First-principles data

At the an independent-particle absorption spectrum (r2SCAN, shifted to HSE06's gap) level, Ba$_2$IrTaO$_6$ (Fm$\bar{3}$m, cubic) (gap: HSE06, wavelength: 589, thickness: 500) shows a calculated height of the onset of absorption above the band gap of 0.64 eV, a refractive index at 589 nm of 2.36 and a birefringence at 589 nm of 0.000.
According to an independent-particle absorption spectrum (r2SCAN, shifted to HSE06's gap), Rb$_2$CaHf$_{11}$N$_{16}$ (P$\bar{3}$m1, trigonal) (gap: HSE06, wavelength: 589, thickness: 500) has a calculated height of the onset of absorption above the band gap of 0.62 eV, a refractive index at 589 nm of 2.67 and a birefringence at 589 nm of 0.317.
At the an independent-particle absorption spectrum (r2SCAN, shifted to G0W0's gap) level, Ca$_2$(PO$_4$)I (Pbcm, orthorhombic) (gap: G0W0, wavelength: 589, thickness: 500) shows a calculated height of the onset of absorption above the band gap of 0.04 eV, a refractive index at 589 nm of 1.82 and a birefringence at 589 nm of 0.035.
According to an independent-particle absorption spectrum (r2SCAN+rVV10, shifted to HSE06's gap), CsSrH3 (Pm-3m) (gap: HSE06, wavelength: 589, thickness: 500) has a calculated height of the onset of absorption above the band gap of 0.00 eV, a spread of the onset of absorption between polarisations of 0.00 eV, an absorption coefficient at 589 nm of 0.00 per μm, a limiting solar efficiency of a film 500 nm thick of 0.2 %, a refractive index at 589 nm of 1.77 and a birefringence at 589 nm of 0.000.
At the an independent-particle absorption spectrum (r2SCAN+U, shifted to HSE06's gap) level, Ba$_2$MnFeO$_6$ (Amm2, orthorhombic) (gap: HSE06, wavelength: 589, thickness: 500) shows a calculated height of the onset of absorption above the band gap of 0.09 eV, a refractive index at 589 nm of 2.83 and a birefringence at 589 nm of 0.670.
According to an independent-particle absorption spectrum (r2SCAN+rVV10, shifted to HSE06's gap), TaS$_2$Cl$_2$ (C2/m, monoclinic) (gap: HSE06, wavelength: 589, thickness: 500) has a calculated height of the onset of absorption above the band gap of 0.40 eV, a refractive index at 589 nm of 2.50 and a birefringence at 589 nm of 0.258.
According to an independent-particle absorption spectrum (r2SCAN, shifted to HSE06's gap), rock salt barium sulphide (gap: HSE06, wavelength: 589, thickness: 500) has a calculated height of the onset of absorption above the band gap of 0.14 eV, a spread of the onset of absorption between polarisations of 0.00 eV, an absorption coefficient at 589 nm of 0.00 per μm, a limiting solar efficiency of a film 500 nm thick of 2.2 %, a refractive index at 589 nm of 2.18 and a birefringence at 589 nm of 0.000. As measured, it has a refractive index of 2.155 (at 589 nm, 298 K).
According to an independent-particle absorption spectrum (r2SCAN+rVV10, shifted to HSE06's gap), Ca3Be4Zn2As6 (P-3m1) (gap: HSE06, wavelength: 589, thickness: 500) has a calculated height of the onset of absorption above the band gap of 1.39 eV, a refractive index at 589 nm of 3.43 and a birefringence at 589 nm of 0.164.
According to an independent-particle absorption spectrum (r2SCAN, shifted to HSE06's gap), KLaBe4N4 (P4/nbm) (gap: HSE06, wavelength: 589, thickness: 500) has a calculated height of the onset of absorption above the band gap of 0.77 eV, a refractive index at 589 nm of 2.18 and a birefringence at 589 nm of 0.011.
At the an independent-particle absorption spectrum (r2SCAN+D4, shifted to HSE06's gap) level, LaBi$_2$O$_4$I (P4/mmm, tetragonal) (gap: HSE06, wavelength: 589, thickness: 500) shows a calculated height of the onset of absorption above the band gap of 0.47 eV, a spread of the onset of absorption between polarisations of 0.50 eV, an absorption coefficient at 589 nm of 0.00 per μm, a limiting solar efficiency of a film 500 nm thick of 9.2 %, a refractive index at 589 nm of 2.60 and a birefringence at 589 nm of 0.220.
According to an independent-particle absorption spectrum (r2SCAN, shifted to HSE06's gap), w-boron arsenide (gap: HSE06, wavelength: 589, thickness: 500) has a calculated height of the onset of absorption above the band gap of 1.79 eV, a spread of the onset of absorption between polarisations of 0.27 eV, an absorption coefficient at 589 nm of 0.00 per μm, a limiting solar efficiency of a film 500 nm thick of 0.5 %, a refractive index at 589 nm of 3.07 and a birefringence at 589 nm of 0.109. As measured, BAs (F-43m) has a refractive index of 3.29 (at 657 nm, Fabry-Perot interference).
At the an independent-particle absorption spectrum (r2SCAN+rVV10, shifted to HSE06's gap) level, Cs3MgBrCl4 (I4/mcm) (gap: HSE06, wavelength: 589, thickness: 500) shows a calculated height of the onset of absorption above the band gap of 0.16 eV, a refractive index at 589 nm of 1.66 and a birefringence at 589 nm of 0.004.
At the an independent-particle absorption spectrum (r2SCAN, shifted to HSE06's gap) level, BiCd$_2$GaO$_6$ (R3, rhombohedral) (gap: HSE06, wavelength: 589, thickness: 500) shows a calculated height of the onset of absorption above the band gap of 0.32 eV, a refractive index at 589 nm of 2.37 and a birefringence at 589 nm of 0.109.
According to an independent-particle absorption spectrum (r2SCAN, shifted to HSE06's gap), delafossite cuprous aluminate (R$\bar{3}$m, rhombohedral) (gap: HSE06, wavelength: 589, thickness: 500) has a calculated height of the onset of absorption above the band gap of 0.49 eV, a spread of the onset of absorption between polarisations of 0.06 eV, an absorption coefficient at 589 nm of 0.00 per μm, a limiting solar efficiency of a film 500 nm thick of 0.0 %, a refractive index at 589 nm of 2.24 and a birefringence at 589 nm of 0.367.